First-principles data

| Crystal | Space group | System | Method | Remark | Result | lab value |
|---|---|---|---|---|---|---|
| Pb4S2SeTe | R3m | - | DFT (PBE) | - | lattice constant a 4.381 Å; lattice constant c 42.97 Å; density 7.668 g/cm³; mean distance to the nearest neighbour 3.070 Å; shortest distance between two atoms 3.024 Å | - |
| ordered Zr0.5Hf0.5O2 (001) surface | P2/c, #13 | 7.9 Å thick layer | PET-OMat-S+D3(BJ) (machine-learned potential) | - | surface energy 1.40 J/m2 | - |
| ZrWN2O2 | Pc, #7 | - | DFT (PBE) | - | lattice constant a 5.082 Å; lattice constant b 5.103 Å; lattice constant c 5.287 Å; density 8.221 g/cm³; mean distance to the nearest neighbour 1.980 Å; β of the conventional cell 99.08 ° | - |
| In2GaSbAs2 | P3m1 | (11-20) surface, 4.4 Å film | PBE+D3(BJ) | - | calculated band gap 1.29 eV | - |
| In6Te2Se3S | Cm, #8 | - | revPBE+D3(BJ) | - | hole mass (harmonic mean over directions) 0.170 m_e | - |
| chalcopyrite MgSiN2 | I-42d | neutral N vacancy, 32-atom cell | DFT (PBEsol) | - | largest shift of a host atom 0.135 Å | - |
| SnTe | R-3m | - | rev-vdW-DF2 | - | volume 33.6 Å³/atom | SnTe (Fm-3m): volume 31.55 Å³/atom (diffraction) |
| In2Te5 | I4/m | (100) surface, 12.0 Å film | TPSS | doubtful: it includes the strain energy of another functional's geometry | surface energy 0.14 J/m2 | - |
| TiCoNiSi6 (titanium cobalt nickel silicide) | I4mm, #107 | - | PET-OMat-S (machine-learned potential) | without LO-TO splitting | top optical phonon 401 cm-1 | - |
| CdHgSSe | P3m1, #156 | neutral Hg vacancy (V_Hg), 36-atom cell, chemical potentials of the pure elements | DFT (PBEsol) | doubtful: it includes the strain energy of another functional's geometry | defect formation energy 1.61 eV | - |
| BaO2 (barium peroxide) | Immm, #71 | neutral O vacancy (V_O), biaxially strained by -1.6% in the (100) plane, cell of 24 atoms | HSE06@PBE | - | calculated widest gap near the Fermi level 3.960 eV; calculated gap between filled and empty levels 3.960 eV | - |
| monoclinic HfO2 | P21/c | (010) surface, 5.2 Å film | DFT (LDA) | - | electron affinity 1.67 eV | HfO2 (phase not stated): electron affinity 2.7 eV |
| YSc3O6 (yttrium scandium oxide) | R3, #146 | - | DFT (PBEsol) | - | mean electronic relative permittivity 4.585; long-wavelength refractive index (mean over directions) 2.141; birefringence (extraordinary less ordinary index) -0.119 | - |
| Ag4AlIn3Te8 (silver aluminum indium telluride) | C2, #5 | - | DFT (PBE) | doubtful: the gap is so narrow that the bands may be inverted | mean electron mass 0.04 m_e | - |
| skutterudite iron triantimonide | - | Ge-on-Sb substitution (Ge_Sb), 1/24 substitution | DFT (PBE) | - | substitution energy 0.39 eV | - |
| tetragonal Mn2As | P4/nmm | (001) surface, 12.6 Å film | DFT (PBEsol) | doubtful: it includes the strain energy of another functional's geometry | surface energy 1.37 J/m2 | - |
| NiCuAl2 intermetallic | P4/mmm, #123 | - | DFT (PBE) | - | volume 12.7 Å³/atom | - |
| ordered Sn0.75Si0.25O2 | C2, #5 | - | SevenNet-0 (machine-learned potential) | - | energy of formation -1.72 eV/atom | - |
| Hf3NbC4 (hafnium niobium carbide) | R-3m, #166 | - | DFT (PBE) | - | volume 12.2 Å³/atom | - |
| B33 ZrNi (001) surface | Cmcm, #63 | 6.0 Å thick layer | DFT (PBEsol) | - | density of states within about 0.2 eV of the Fermi level 1.055 states/eV per atom | - |
| Hf2SnTe6 (hafnium tin telluride) | P-3m1, #164 | Bi-on-Sn substitution (Bi_Sn), 1/4 substitution | PBE+D3(BJ) | - | lattice constant a 3.953 Å; lattice constant c 19.82 Å; mean distance from the doped site to its 6 nearest neighbours 3.037 Å; change in volume per atom 0.355 % | - |
| CsI3 (cesium triiodide) | Pnma, #62 | Te-on-I substitution (Te_I) (4-fold site), 8.33% Te-doped | SCAN | - | net spin moment of the cell 1 μB; largest spin moment on one atom 0.262 μB | - |
| Ca3ZnF8 (calcium zinc fluoride) | Pm-3m, #221 | - | DFT (PBEsol) | - | volume 12.5 Å³/atom | - |
| rock-salt hafnium nitride (001) surface | Fm-3m, #225 | 4.5 Å thick layer | DFT (r2SCAN) | - | density of states within about 0.2 eV of the Fermi level 0.425 states/eV per atom | - |
| CuGaS2 (copper gallium sulfide) | P3m1, #156 | - | DFT (PBE) | - | energy of formation -0.49 eV/atom | - |
| CuNiTe2 (copper nickel telluride) | - | slab model of the (10-10) surface, ~7 Å thick | DFT (PBEsol) | - | calculated band gap 0.00 eV | - |
| WMoS3Se | P3m1, #156 | neutral S-on-Mo antisite defect (S_Mo), 24-site supercell | DFT (PBEsol) | - | calculated gap between filled and empty levels 0.000 eV | - |
| LaNi2SnSi (lanthanum nickel tin silicide) | I4mm, #107 | (100) surface, 4.3 Å thick layer | DFT (PBE) | - | mean distance to the nearest neighbour 2.415 Å; distance between the film's outermost nuclei 3.697 Å; shortest distance between two atoms 2.264 Å | - |
| CuGaPCl | R3m, #160 | - | DFT (PBE) | - | bulk modulus 54 GPa | - |
| Cs2HgO2 | I4/mmm | under -2% of biaxial strain in the (001) plane | HSEsol | - | calculated widest gap near the Fermi level 3.365 eV; calculated gap between filled and empty levels 3.365 eV | - |
| alpha-tin selenide | Pnma, #62 | isolated sheet, 2-layer slab | DFT (LDA) | - | calculated band gap 0.70 eV | SnSe (alpha phase, Pnma): band gap 1.4 eV (few layers, film, 6 layers, 4.2 K, scanning tunneling spectroscopy) |
| CoNi intermetallic | R-3m, #166 | (10-10) surface, 3.5 Å thick layer | DFT (PBEsol) | - | calculated band gap 0.00 eV | - |